When YSeO3F (P2_1/m, monoclinic) is calculated with r²SCAN+D3(BJ)-ATM, the theoretical lowest direct bandgap is 4.483 eV.

We ran HSE06 hybrid DFT on ordered Sc0.5Ga0.5N (Cm, monoclinic) and found that its theoretical band-gap energy is 3.0 eV.

We ran HSE06 hybrid DFT on AlNbO4 (aluminium niobate) (Cmmm, orthorhombic) (under uniaxial strain of -1.5% in the [100] direction) and found that its longest Nb–neighbour distance in the first coordination sphere is 1.978 Å and its avg. transverse strain εT is 0.136 %.

When Ta3As (Pm-3n, cubic) is calculated with DFT (PBEsol), the bulk elastic modulus is 206 GPa.

When CdHgZn5Te7 (R3m, rhombohedral) is calculated with Stillinger-Weber (force field), the lowest zone-center optical phonon frequency (negative if imaginary) is 20.19 cm^-1.

We ran GW (G0W0 from PBEsol) on AgHS (Aem2, orthorhombic) ((100) plane strained biaxially by +1.5%) and found that its theoretical band-gap energy is 3.1 eV.

We ran DFT (PBEsol) on ordered TiPdGe0.5Si0.5 (R3m, rhombohedral) ((0001) plane strained biaxially by +1.2%) and found that its strain energy Es is 4.203 meV per atom and its average in-plane stress (tensile positive) is 3.321 GPa.

We ran SevenNet-l3i5 (machine-learned potential) on Na2SnTeO6 (R3) and found that its enthalpy of formation is -1.5 eV/atom.

When MgTe (magnesium telluride) (F-43m, cubic) is calculated with AM05, the theoretical band-gap energy is 2.4 eV. As measured, MgTe (F-43m) has a band gap of 3.5 eV (quoted in the Experimental column of Table 1).

When GeSiC (Imm2) (+1.5% uniaxial strain along [100]) is calculated with HSE06 hybrid DFT, the theoretical lowest direct bandgap is 0.464 eV, the strain energy Es is 2.728 meV per atom and the σ_uniaxial (tensile > 0) is 4.101 GPa.

When Tl2Ga2AlAs5 (R3m) (on the lattice of Tl2Ga2AlSb5) is calculated with r2SCAN meta-GGA, the average nearest-neighbor distance ⟨dNN⟩ is 2.671 Å and the ⟨dNN⟩ (As site, 4-fold coordination) is 2.758 Å.

We ran SevenNet-l3i5 (machine-learned potential) on Tl2HfCl2Br4 (C2/m, monoclinic) and found that its enthalpy of formation is -1.4 eV/atom.

When LuBiO2 (R-3m, rhombohedral) is calculated with r²SCAN+D3(BJ)-ATM, the theoretical band-gap energy is 0.0 eV.

When Ag3Al2GaO6 (C2/m, monoclinic) is calculated with vdW-DF2, the ΔH_mix relative to AgAlO2 (R-3m) and AgGaO2 (R-3m) is 3.986 meV per atom.

When Tl2SnTe (I-42d, tetragonal) is calculated with PET-OMat-S (machine-learned potential) (remark: without LO-TO splitting), the highest optical phonon frequency at Γ is 145 cm^-1.

We ran TASK on Cs2AgAuTiS4 (C222, orthorhombic) and found that its electron effective mass is 0.86 m0.